DFT (PBEsol) predicts that SmAs2O4Br (No. 123) (remark: without LO-TO splitting) has a top zone-centre optical mode of 513 1/cm.
r2SCAN meta-GGA gives ε-InSe (P-6m2) a calculated band gap of 0.9 eV. Measurements on it find a band gap of 1.31 eV (4 K, near-band-edge photoluminescence peak).
MS2 predicts that MgCd3S4 (No. 215) (-0.8% (001) biaxial strain) has an atomic volume of 25 Å3/atom.
LDA (VWN) predicts that MnCo (No. 51) has a calculated band gap of 0.0 eV.
HSE06 hybrid DFT predicts that BaNiRhP2 (I-4m2) has a lowest q = 0 optical phonon frequency ν_opt (minus sign if imaginary) of 81.76 1/cm.
HSE06 hybrid DFT gives Ca3SiO (No. 74) a ΔEf of -1.5 eV per atom.
PET-OMat-S (machine-learned potential) predicts that Ba2ZrS2Se2 (No. 139) has a single-crystal elastic constant C44 of 16.68 GPa, a Voigt-Reuss-Hill Poisson ratio ν_VRH of 0.288, a polycrystalline longitudinal sound velocity of 4.242 km/s, an aggregate shear-wave velocity VS of 2.316 km/s and a Debye temperature from elastic wave velocities of 248.4 K.
DFT-LDA predicts that SrZnPtO4 (P2/m) (remark: doubtful: it includes the strain energy of another functional's geometry) has an enthalpy of mixing ΔH_mix from the Cmmm end members Zn2PtO4 and Sr2PtO4 of -39.60 meV/atom.